Task: estimate the HISS result for Au2CuIn4 [R-3m, #166] (in the Au2CuSn4 lattice).
Answer: mean density of states in a window of roughly ±0.2 eV centred on EF 0.333 states/eV per atom

Task: estimate the r2SCAN meta-GGA result for Ag2ZnSnSTe3 [Cm, #8] (remark: doubtful: the gap is so narrow that the bands may be crossed or inverted).
Answer: computed minimum vertical band gap 0.087 eV

Task: estimate the MS2 result for Li2CdSiS2Se2 [Pc].
Answer: computed Eg 2.54 eV

Task: estimate the rMS-RPBEl result for NbIr2Co [Cmcm, #63] (remark: doubtful: it includes the strain energy of another functional's geometry).
Answer: enthalpy of formation -0.50 eV per atom

Q: What does AM05 give for Cs3RhF6 [R-3, #148]?
A: The computed Eg is 2.09 eV.

Q: What does WC give for TiRuRhB [F-43m] (remark: doubtful: it includes the strain energy of another functional's geometry)?
A: The enthalpy of formation is -0.36 eV per atom.

Task: estimate the PET-MAD-S 1.6 (machine-learned potential) result for In3TlAl2Sb6 [Pmm2, #25].
Answer: enthalpy of formation -0.18 eV per atom

Task: estimate the r2SCAN meta-GGA result for Pb2TiBiSe6 [R-3] (remark: doubtful: the average over energy may be far from the value at the Fermi level itself, and can even change the other way).
Answer: mean density of states in a window of roughly ±0.2 eV centred on EF 0.512 states/eV per atom

Q: What does SOGGA give for Sr2MgBr6 [C2/m, #12] (remark: doubtful: it includes the strain energy of another functional's geometry)?
A: The enthalpy of formation is -1.99 eV per atom.

Q: What does r2SCAN meta-GGA give for Al7Sb5As2 [R3m, #160] ((0001) biaxial strain, ε = -2%) (remark: doubtful)?
A: The CBM effective mass is 0.35 m0.

Q: What does HSE06 hybrid DFT give for GdAgSe2 [I41md, #109] (at a pressure of 1.5 GPa)?
A: The highest spin moment of any atom is 6.862 Bohr magnetons.

Q: What does vdW-DF2 give for Sb2STe2 [R-3m, #166] (remark: doubtful: the gap is so narrow that the bands may be inverted)?
A: The direction-averaged hole mass mh (harmonic mean) is 0.145 m0.

Q: What does SevenNet-0 (machine-learned potential) give for Cs2NaRuC6N6 [Fm-3m]?
A: The enthalpy of formation is -0.28 eV per atom.

Q: What does MACE-MPA-0 (machine-learned potential) give for CrFe5Ni [R3m]?
A: The elastic tensor component C11 is 206.5 GPa, the elastic tensor component C12 is 83.38 GPa, the elastic tensor component C13 is 52.78 GPa, the elastic tensor component C33 is 247.7 GPa and the elastic tensor component C44 is 28.74 GPa.

Task: estimate the MACE-MPA-0 (machine-learned potential) result for Ag2Te2O7 [Imma] (+0.75% biaxial strain in the (001) plane).
Answer: cell volume per atom 13.6 Å³/atom

Task: estimate the DFT (PBEsol) result for YAP (yttrium orthoaluminate).
Answer: direction-averaged hole mass mh (harmonic mean) 1.123 m0

Task: estimate the DFT (PBEsol) result for Zr4AsSe5 [C2/m, #12] ((001) biaxial strain, ε = -1.2%).
Answer: mean density of states in a window of roughly ±0.2 eV centred on EF 0.380 states/eV per atom, strain-induced change in total energy 3.085 meV atom⁻¹ and average in-plane stress (σxx + σyy)/2 (tensile > 0) -1.841 GPa

Q: What does TASK give for BaMg2P2 [I4/mmm, #139]?
A: The CBM effective mass is 0.30 m0.

Task: estimate the HSE06+D3(BJ) result for C18H8N4Te2 [C2/m, #12] ((001) biaxial strain, ε = +2%).
Answer: computed Eg 0.00 eV

Q: What does HSE06@PBE give for HZO [P-4m2, #115] ((001) biaxial strain, ε = +1.2%)?
A: The computed Eg is 6.07 eV.

Q: What does DFT (PBEsol) give for MgZnSiO4 [Cm, #8]?
A: The cell volume per atom is 10.3 Å³/atom.

Task: estimate the HSE03 result for Au8InSn2 [C2/m, #12].
Answer: computed Eg 0.00 eV

Q: What does PET-OMat-S (machine-learned potential) give for Ba2InBi5 [I4mm, #107] (remark: without LO-TO splitting)?
A: The highest Γ-point phonon frequency is 109 cm⁻¹.

Q: What does r2SCAN meta-GGA give for Ca3ZnO4 [Amm2, #38] (remark: doubtful: two programs disagree under PBEsol)?
A: The enthalpy of formation is -2.63 eV per atom.

Task: estimate the HSE06 hybrid DFT result for SnSTe [Pm, #6] (Pm ordered phase, 63% dissimilar pairs) (remark: doubtful: it includes the strain energy of another functional's geometry).
Answer: total energy with respect to the Aem2-ordered phase -62.00 meV atom⁻¹

Task: estimate the r2SCAN meta-GGA result for Zn2Cd2S2SeTe [Fmm2, #42].
Answer: lowest photon energy hν with α ≥ 10 μm⁻¹ 2.971 eV, optical reflectivity at a wavelength of 589 nm 22.04 %, refractive index at 589 nm 2.757, extinction coefficient κ (λ = 589 nm) 0.175, refractive index at 193 nm 1.897 and extinction coefficient κ (λ = 193 nm) 1.960

Q: What does HSE06 hybrid DFT give for PbSn2HgSe4 [Imma, #74] (Imma ordered phase, 46% dissimilar pairs) (remark: doubtful: it includes the strain energy of another functional's geometry)?
A: The total energy with respect to the P2/m-ordered phase is -0.128 meV atom⁻¹.

Task: estimate the MS-B86bl result for NiFe [P42/mmc] (started as P42/mmc).
Answer: magnetization M 1.73 Bohr magnetons per atom
In the lab, NiFe (alloy, Fm-3m) shows a saturation moment per atom of 1.64 μB (magnetic induction).

Q: What does HSE06 hybrid DFT give for BaPd2Sb2 [I4/mmm, #139] (uniaxial strain ∥ [100]: +1.2%)?
A: The computed Eg is 0.00 eV.

Q: What does r2SCAN+D3(BJ) give for SnBr2I2 [C2/c] (at 0.5 GPa) (remark: doubtful)?
A: The CBM effective mass is 0.82 m0.

Task: estimate the CHGNet 0.3.0 (machine-learned potential) result for MnIrCoSn [F-43m] (+1% uniaxial strain along [110]).
Answer: cell volume per atom 14.7 Å³/atom

Q: What does HSE06 hybrid DFT give for HgCd3S2Se2 [R3m, #160]?
A: The computed Eg is 1.01 eV.